Computed values

rubidium (I4/mmm, tetragonal) / SevenNet-0 (machine-learned potential) (remark: doubtful: the result may have an error that comes from the set-up or the analysis) / V/N 102.5 Å^3/atom; vs experimental value: Rb (Im-3m): volume = 88.14 Å³/atom (77 K, diffraction)
B₂NAs (P4̄m2, tetragonal), biaxially strained by +2% in the (001) plane / DFT (r2SCAN) / V/N 9.9 Å^3/atom
B2 YCu / DFT (LDA) / V/N 19.2 Å^3/atom
gold (Fm3̄m, cubic) / r²SCAN+rVV10 / V/N 17.3 Å^3/atom; vs experimental value: volume = 16.88 Å³/atom (293 K, diffraction)